According to r2SCAN, scandium osmium boride (ScOs2B2) (Fddd, orthorhombic) (spin-restricted) has a volume of 13.7 Å^3/atom.
At the r2SCAN level, Ba3SiO2 (P-42m, tetragonal) shows a density of 5.09 g/cc, an energy relative to competing phases of 32 meV atom⁻¹ and an energy of cohesion of 4.77 eV per atom.
At the r2SCAN+U level, sodium nickel oxide (NaNi2O4) (P2/m, monoclinic) shows a density of 4.86 g/cc and an energy relative to competing phases of 139 meV atom⁻¹.
At the r2SCAN level, BaFeAlTe4 (Imm2) shows a maximum on-site magnetic moment of 3.34 μ_B, a saturation magnetisation μ_0M_s of 0.00 T and an energy by which FM order is favored over the best competing order of -351 meV per magnetic atom.
At the r2SCAN with independent particles and HSE06's gap, at 589 nm level, CsNa2BP2 (I4/mmm, tetragonal) (gap: HSE06, wavelength: 589, thickness: 500) shows a refractive index at 589 nm (for photon energies below the direct gap) of 2.45 and a double refraction at 589 nm (if that is longer than the direct-gap wavelength) of 0.991.
According to r2SCAN, Mo2NiB2H (P4/mbm) has a density of 8.52 g/cc, an energy relative to competing phases of 120 meV atom⁻¹, an energy of cohesion of 5.40 eV per atom and an electronic density of states at the Fermi level N(EF) of 0.55 per eV per atom.
According to r2SCAN+rVV10, 1T-MnO2 (P-3m1, trigonal) has a volume of 10.4 Å^3/atom. When MnO2 (P42/mnm) is measured, the volume is 9.26 Å³/atom (diffraction).
According to PBE, NdNiSb (P63/mmc) has a volume of 22.9 Å^3/atom.